Calculated properties

NbMo2ReS8 (P-6m2), -1% biaxial strain in the (0001) plane by PBE+D3(BJ) → average volume per atom 17 A^3/atom
1T-TiS2 (P-3m1), +2% biaxial strain in the (0001) plane by GFN1-xTB (tight binding) (remark: doubtful: it relaxed to a cell whose proportions differ from the given one's by over 8%) → average volume per atom 18 A^3/atom [experiment: unstrained TiS2 (P-3m1): volume 19.14 Å³/atom (diffraction)]
Mg2CdZn2O5 (R3m, no. 160) by DFT (PBE) → average volume per atom 13 A^3/atom
NbReS3Se (P3m1, no. 156) by PBE+D3(BJ) → average volume per atom 18 A^3/atom
elemental silver (R-3m, no. 166), [1-100] axis strained uniaxially by +3% by r2SCAN meta-GGA → average volume per atom 17 A^3/atom [experiment: unstrained Ag (Fm-3m): volume 16.87 Å³/atom (diffraction)]
ordered Mg0.5Zn0.5O (R3m, no. 160) by rigid-ion Morse (force field) → average volume per atom 12 A^3/atom
Ba2SrNb3O9 (P4/mmm, no. 123) by SevenNet-l3i5 (machine-learned potential) → average volume per atom 14 A^3/atom
B2 RuZr (Pm-3m, no. 221) by revPBE → average volume per atom 18 A^3/atom [experiment: volume 17.21 Å³/atom (diffraction)]
tetragonal lead titanium oxide by DFT-LDA → average volume per atom 12 A^3/atom [experiment: volume 12.67 Å³/atom (158 K, diffraction)]
ZrTi3N4 (Pm-3m), -2% uniaxial strain along [001] by RPBE → average volume per atom 10 A^3/atom
MgFeO2 (Pmmm) by PET-OMat-S (machine-learned potential) (remark: doubtful: this method may have relaxed the cell to another structure than the given one) → average volume per atom 10 A^3/atom
ordered Ga1.5Al0.5O3 (Cm, no. 8), [010] axis strained uniaxially by -2% by PET-MAD-S 1.6 (machine-learned potential) → average volume per atom 10 A^3/atom
SnCdO2 (P4mm, no. 99) by PET-OMAD-S+D3(BJ) (machine-learned potential) → average volume per atom 15 A^3/atom
GaAl2NAs2 (P3m1, no. 156) by DFT (PBE) → average volume per atom 19 A^3/atom
Sr2AsH (P4/mmm, no. 123), (001)-plane biaxial strain: -1% by PET-OMAD-S (machine-learned potential) → average volume per atom 25 A^3/atom
HfSn3O8 (Pmmm, no. 47), (010)-plane biaxial strain: +4.5% by DFT (PBE) → average volume per atom 14 A^3/atom
ordered CdSe0.5Te0.5 (P3m1, no. 156), (0001)-plane biaxial strain: +3% by r2SCAN meta-GGA → average volume per atom 33 A^3/atom
BaCaSn2O6 (P4/mmm, no. 123) by DFT (PBEsol) → average volume per atom 14 A^3/atom
corundum-type titanium sesquioxide by MACE-MPA-0 (machine-learned potential) → average volume per atom 11 A^3/atom [experiment: volume 10.44 Å³/atom (diffraction)]
Rb2PbCuBr6 (Fm-3m) by PET-OMat-S (machine-learned potential) → average volume per atom 34 A^3/atom
CaGaN (P4/nmm, no. 129), (001)-plane biaxial strain: +0.8% by PET-OMAD-S (machine-learned potential) → average volume per atom 16 A^3/atom [experiment: unstrained CaGaN (P4/nmm): volume 16.05 Å³/atom (diffraction)]
Cu (Fm-3m) by DFT (PBEsol) → average volume per atom 11 A^3/atom [experiment: volume 11.49 Å³/atom (180 K, diffraction)]
Pd3Au (I4/mmm, no. 139) by PET-OMat-S (machine-learned potential) → average volume per atom 16 A^3/atom
RuCu2Al (Fm-3m, no. 225) by DFT (PBE) → average volume per atom 13 A^3/atom